{"compound": "Fe1 S1 Se1", "space_group": "Pmn2₁", "method": "revTPSS", "remark": "doubtful", "electron band mass [m0]": 1.54}
{"compound": "B4 N1 P2 Sb1", "space_group": "P4̄m2", "method": "PET-OMat-S (machine-learned potential)", "enthalpy of formation [eV atom⁻¹]": 0.1}
{"compound": "Al2 Ga1 N3", "space_group": "Immm", "system": "at a pressure of 2 GPa", "method": "DFT-PBEsol", "calculated bandgap energy [eV]": 2.7, "experimental value": "Al2 Ga1 N3 (alloy, P63mc): band gap = 4.87 eV (film, optical transmittance and reflectance)"}
{"compound": "Br6 Li2 Rb1 Sb1", "space_group": "R3̄", "system": "(0001) plane strained biaxially by +1.6%, remaining dimensions unchanged", "method": "PET-MAD-S 1.6 (machine-learned potential)", "lowest zone-centre optic mode frequency (negative when imaginary) [cm^-1]": 36.46}
{"compound": "Cl1 Cs1 O6 Ti1", "space_group": "P312", "system": "under biaxial strain of -2.4% in the (0001) plane", "method": "DFT (r2SCAN)", "energy relative to the unstrained structure [meV per atom]": 14.37, "avg. in-plane stress (+ = tension) [GPa]": -6.404}
{"compound": "Pb2Sn2S3Se", "space_group": "Cm", "method": "DFT-PBEsol", "enthalpy of formation [eV atom⁻¹]": -0.5}
{"compound": "Al7 As5 P2", "space_group": "R3m", "method": "DFT-PBEsol", "c13 [GPa]": 40.26, "c33 [GPa]": 147.9, "c44 [GPa]": 36.30, "Poisson's ratio ν_H in the Hill approximation": 0.271, "hardness (Vickers, empirical estimate) [GPa]": 6.230, "longitudinal acoustic velocity (polycrystalline average) [km s⁻¹]": 6.255}
{"compound": "Cd3 Mg2 Se3 Te3 Zn1", "space_group": "Cm", "method": "DFT-PBEsol", "remark": "doubtful", "static ε_r": 10}
{"compound": "C2 N1 Ti6 Zr3", "space_group": "C2/m", "method": "DFT-PBEsol", "electronic density of states near the Fermi level (within about 0.4 eV) [states/eV per atom]": 0.835, "isotropic shear modulus μ (Hill approximation) [GPa]": 75.51, "VRH Young's modulus [GPa]": 191.4, "maximum zone-centre vibrational frequency of the computational cell [cm^-1]": 661.3, "energy of mixing ΔE_mix (reference states: ZrTi₂N and ZrTi₂C, both in space group Cmmm) [meV per atom]": -2.441, "Poisson's ratio ν_H in the Hill approximation": 0.267}
{"compound": "BaIr2As2", "space_group": "I4/mmm", "method": "SCAN+rVV10", "electronic density of states near the Fermi level (within about 0.2 eV) [states/eV per atom]": 0.514}
{"compound": "Rb2 Te1", "space_group": "P4/nmm", "method": "DFT-PBEsol", "calculated min. direct gap [eV]": 1.614}
{"compound": "Hf1 S2 Se4 Zr2", "space_group": "P3m1", "method": "rVV10", "volume [Å³ per atom]": 25}
{"compound": "Cu2 In2 Mg1 S5", "space_group": "Cm", "system": "(010) plane strained biaxially by +4.5%, remaining dimensions unchanged", "method": "DFT-PBEsol", "remark": "without LO-TO splitting", "ω_max(Γ) [cm^-1]": 323}
{"compound": "Bi1 Ga1 O3", "space_group": "Cm", "method": "r2SCAN-L", "electron band mass [m0]": 0.39}
{"compound": "Au2HgSnSeTe3", "space_group": "Cm", "method": "DFT (r2SCAN)", "volume [Å³ per atom]": 32}
{"compound": "1T-HfSe₂", "system": "at a pressure of 1 GPa", "method": "GW (G₀W₀@r2SCAN)", "calculated bandgap energy [eV]": 1.2, "experimental value": "HfSe2 (1T octahedral layered, P-3m1) at ambient pressure: band gap = 1.13 eV"}